[MACE-MPA-0 (machine-learned potential)] AlTaO4 (space group C2/c) (remark: doubtful): mean atomic volume = 9.9 Å³ per atom [expt.: AlTaO4 (C2/m): volume 11.73 Å³/atom (diffraction)]
[rigid-ion Morse (force field)] monoclinic ZrGeSi2O8 (space group P2/m), +1% isotropic strain within the (100) plane: mean atomic volume = 9.8 Å³ per atom
[GGA-PBE] HfTi2N3 (space group P2/m): mean atomic volume = 10.4 Å³ per atom
[GGA-PBEsol] hexagonal zinc sulfide (space group P6_3mc), under a pressure of 12 GPa, initially wurtzite-type: mean atomic volume = 17.1 Å³ per atom [expt.: ZnS (P63mc) at ambient pressure: volume 19.81 Å³/atom (diffraction)]
[r2SCAN+D3(BJ)] triclinic H12CuPbN2O6 (space group P-1): mean atomic volume = 7.8 Å³ per atom
[PET-MAD-S 1.6 (machine-learned potential)] zinc blende boron nitride: mean atomic volume = 5.9 Å³ per atom [expt.: volume 5.91 Å³/atom (diffraction)]
[GGA-PBEsol] rhombohedral NbV2MoS6 (space group R3): mean atomic volume = 16.1 Å³ per atom
[r²SCAN] NaWO3 (space group Pm-3m): mean atomic volume = 11.7 Å³ per atom [expt.: volume 11.41 Å³/atom (diffraction)]
[SevenNet-l3i5 (machine-learned potential)] tetragonal AlGaN2 (space group P4/mmm): mean atomic volume = 9.1 Å³ per atom
[GGA-PBEsol] tetragonal yttrium tantalate (space group P-4m2), pressure: 7.5 GPa: mean atomic volume = 10.8 Å³ per atom [expt.: YTaO4 (P2/c) at ambient pressure: volume 12.25 Å³/atom (diffraction)]
[MS2] orthorhombic Mg3SnSe2Te2 (space group Pmmm): mean atomic volume = 24.9 Å³ per atom
[MACE-MPA-0 (machine-learned potential)] rhombohedral LuYAl2O6 (space group R32), pressure: 3 GPa: mean atomic volume = 10.0 Å³ per atom
[GGA-PBEsol] orthorhombic Ba4Ti3O10 (space group Cmce), uniaxial strain ε = -2.4% along [010]: mean atomic volume = 13.4 Å³ per atom
[GGA-PBE] trigonal GaAl2P2As (space group P3m1): mean atomic volume = 21.7 Å³ per atom
[Tersoff (force field)] 3C-silicon carbide, +0.5% isotropic strain within the (111) plane: mean atomic volume = 10.2 Å³ per atom [expt.: unstrained SiC (F-43m): volume 10.35 Å³/atom (diffraction)]
[GGA-PBE] CsCl-type rhodium aluminide: mean atomic volume = 13.6 Å³ per atom
[GGA-PBEsol] tetragonal Pb2ZrNbO6 (space group P4mm): mean atomic volume = 13.9 Å³ per atom
[revPBE] cubic CdPdAl2 (space group Fm-3m): mean atomic volume = 17.3 Å³ per atom
[GGA-PBE] InGaN2 (space group P-4m2): mean atomic volume = 13.8 Å³ per atom
[GFN1-xTB (tight binding)] monoclinic W4S3Se5 (space group Cm), Cm atomic arrangement with 50% mixed pairs: mean atomic volume = 18.1 Å³ per atom
[GGA-PBE] trigonal B5AlN6 (space group P31m): mean atomic volume = 6.7 Å³ per atom
[PET-MAD-S 1.6+D3(BJ) (machine-learned potential)] beta-BiI (space group C2/m): mean atomic volume = 40.7 Å³ per atom [expt.: volume 39.78 Å³/atom (diffraction)]
[GGA-PBE] tetragonal SnSiC2 (space group P-4m2), +2.4% isotropic strain within the (001) plane: mean atomic volume = 13.5 Å³ per atom
[SevenNet-0 (machine-learned potential)] Sr2RuNbO6 (space group P4/mmm): mean atomic volume = 13.2 Å³ per atom